1. cubic perovskite lead hafnate, at a pressure of 12 GPa: PET-OMAD-S (machine-learned potential) volume 13.1 Å³/atom; vs experiment: PbHfO3 (Pbam) at ambient pressure: volume 13.97 Å³/atom (diffraction)
2. rutile HfO2 (P42/mnm), -0.8% biaxial strain in the (001) plane: rSCAN volume 12.2 Å³/atom; vs experiment: unstrained HfO2 (P21/c): volume 11.53 Å³/atom (diffraction)
3. Sn$_4$Ge$_3$C (P-43m), +2.4% uniaxial strain parallel to [111]: GGA-PBE volume 26.6 Å³/atom
4. Ti$_6$GaBSb (P-6), at a pressure of 12 GPa: GGA-PBE volume 14.9 Å³/atom
5. Cs2IrCl3I3 (R3m): GGA-PBEsol volume 35.1 Å³/atom
6. ordered Si$_{0.5}$Ge$_{0.5}$ (Cm): DFT-LDA volume 21.1 Å³/atom
7. SiC (silicon carbide) (P3m1): GGA-PBEsol volume 10.4 Å³/atom; vs experiment: SiC (R3m): volume 10.34 Å³/atom (diffraction)
8. CSi$_3$ (P-4m2): GFN1-xTB (tight binding) volume 16.0 Å³/atom